Simulation summary

With HSE06, we obtain for the Ba1 Cu2 Ga5(010) surface [Immm] (17.7 Å thick film) an electronic density of states near the Fermi level (within about 0.2 eV) of 0.269 states/eV per atom.
With HSE06, we obtain for Sb incorporated on the Ti sublattice (Sb$_\text{Ti}$) in Ag3 F7 Ti1 [R3m] (substituted fraction x = 1/4) a theoretical largest spacing between adjacent energy levels near the Fermi level of 2.480 eV and a theoretical highest occupied to lowest unoccupied eigenvalue gap of 0.000 eV.
With r2SCAN, we obtain for the F1 H4 K5(100) surface [Immm] (7.8 Å thick film) a surface energy γ of 0.35 J m⁻².
Calculations on the Cu1 Ta1 Zn2(110) surface [P4mm] (7.9 Å thick film) with HSE06 (remark: doubtful: it includes the strain energy of another functional's geometry) yield a surface energy γ of 1.80 J m⁻².
With r2SCAN, we obtain for the Co2 Ni1(001) surface [I4$_1$/amd] (5.2 Å thick film) (remark: doubtful: it includes the strain energy of another functional's geometry) a surface energy γ of 2.39 J m⁻².
With vdW-DF2, we obtain for Ga3 In9 Sb1 Se11 [P$\bar{6}$2m] (pair in the middle configuration) (remark: doubtful: it includes the strain energy of another functional's geometry) a binding energy E$_b$ of the defect pair (negative for attraction) of -0.228 eV.
With r2SCAN, we obtain for the As1 In5 P4(11$\bar{2}$0) surface [R$\bar{3}$m] (7.7 Å thick film) a WF of 4.88 eV.
Calculations on Mg3LaY2Ag3 [Amm2] with BEEF-vdW yield a theoretical E$_g$ of 0.00 eV.
With HISS+SOC, we obtain for a film, in (001) orientation, of In2 Ni2 Sr1 (thickness ≈ 10 Å, indices referred to the ordered cell, Sn substituted for the outermost In) a WF of 4.58 eV.
With EAM (force field), we obtain for the (010) surface of Fe3Ni4 [Immm] (8.8 Å film) a surface energy γ of 1.83 J m⁻².
Calculations on the Cu1 Ni3(110) surface [P4/mmm] (8.7 Å thick film) with r2SCAN yield a theoretical E$_g$ of 0.00 eV.
With PBEsol, we obtain for the Al2 Ni3 Zn1(110) surface [P4/mmm] (8.1 Å thick film) a WF of 4.84 eV.
Calculations on the Ni6 Se2 Sn1(100) surface [I4mm] (3.6 Å thick film) with SOGGA (remark: doubtful: it includes the strain energy of another functional's geometry) yield a surface energy γ of 1.49 J m⁻².
With r2SCAN+rVV10, we obtain for Pb incorporated on the Na sublattice (Pb$_\text{Na}$) in La1 Na1 Ni1 O6 W1 [P2$_1$/m] (substituted fraction x = 1/4) a net spin magnetization integrated over the cell of 7 μ_B and a largest local magnetic moment (spin contribution) of 1.623 μ_B.
Calculations on the (100) surface of Sc4Ga2O [I4/mmm] (8.4 Å film) with r2SCAN+D3(BJ)-ATM yield an electronic density of states near the Fermi level (within about 0.2 eV) of 0.692 states/eV per atom.
With PBEsol, we obtain for the Al12 Cr1(001) surface [Im$\bar{3}$] (11.2 Å thick film) a WF of 4.07 eV.
Calculations on the As3 Ga4 In1 P2(100) surface [I$\bar{4}$m2] (6.0 Å thick film) with HISS yield a conduction band minimum below the vacuum level of 4.65 eV.
With r2SCAN+SOC, we obtain for a neutral Ti vacancy (next to 2 Bi and 10 Ti) in Ti7Bi [I4/mmm] (32-atom cell) an electronic density of states near the Fermi level (within about 0.4 eV) of 1.234 states/eV per atom.
Calculations on I incorporated on the Po sublattice (I$_\text{Po}$) in O1 Po1 Th1 [P4/nmm] (substituted fraction x = 1/8) with r2SCAN (remark: doubtful: it includes the strain energy of another functional's geometry) yield a substitution energy of 0.01 eV.
Calculations on VZnCd2Ga3 [C2/m] with PET-MAD-S 1.6 (machine-learned potential) yield a Debye temperature derived from elastic moduli of 301.9 K.
With r2SCAN+rVV10, we obtain for a neutral Sc vacancy (site 3 of 3) in Sc2GeO5 [C2/c] (48-atom cell) a net spin magnetization integrated over the cell of 3 μ_B and a largest local magnetic moment (spin contribution) of 0.766 μ_B.
Calculations on Cu1 Sc5 Zn4 [P4/mmm] with PET-MAD-S 1.6 (machine-learned potential) yield an E$_{form}$ of -0.40 eV/atom.
With r2SCAN, we obtain for neutral Pd on the Au site (Pd$_\text{Au}$) (site 2 of 3) in Au3 Pd1 [Pmm2] (in the gold-rich limit, using a cell of 32 atoms) a defect formation energy of 0.18 eV.
Calculations on Sc incorporated on the Hf sublattice (Sc$_\text{Hf}$) in Cu3 Hf1 Ti1 [P4/nmm] (substituted fraction x = 1/8) with r2SCAN yield a substitution energy of -0.40 eV.
Calculations on Pb incorporated on the Sn sublattice (Pb$_\text{Sn}$) in Ag2 Mn1 S4 Sn1 [I$\bar{4}$] (substituted fraction x = 1/4) with r2SCAN+rVV10 yield a net spin magnetization integrated over the cell of 0.000 μ_B and a largest local magnetic moment (spin contribution) of 4.259 μ_B.
Calculations on As1 Ga3 In3 P5 [Pm] with HSE06 yield an E$_{form}$ of -0.33 eV/atom.
Calculations on Bi incorporated on the Ge sublattice (Bi$_\text{Ge}$) (site 1 of 3) in As1 Cu4 Ge3 La2 [P4mm] (substituted fraction x = 1/9) with PBEsol yield an electronic density of states near the Fermi level (within about 0.4 eV) of 0.315 states/eV per atom.
With BLYP, we obtain for Nb substituting for Ta in TaB [Cmcm] (1 in 14) (remark: doubtful: it includes the strain energy of another functional's geometry) a substitution energy of 0.04 eV.
Calculations on the In2 O5 Sr2(100) surface [C2/m] (9.6 Å thick film) with mBEEF yield an ionisation energy of 4.26 eV.
With PBEsol, we obtain for a neutral Bi-site vacancy (V$_\text{Bi}$) in Bi1 Sc2 Te1 [R$\bar{3}$m] (relative to the pure elements, supercell of 28 atoms) a defect formation energy of 2.76 eV.
Experiment gives undoped CaMoO4 (tetragonal scheelite, I41/a) a band gap of 4.5 eV (single crystal, optical absorption). With HSE06, we obtain for Sr incorporated on the Ca sublattice (Sr$_\text{Ca}$) in scheelite-type calcium molybdate (substituted fraction x = 1/4) a theoretical largest spacing between adjacent energy levels near the Fermi level of 4.970 eV and a theoretical highest occupied to lowest unoccupied eigenvalue gap of 4.970 eV.
Calculations on an isolated sheet of Ga2 S1 Se1 [R3m] (1L nanosheet) with rSCAN (remark: doubtful) yield an ionisation energy of 6.22 eV.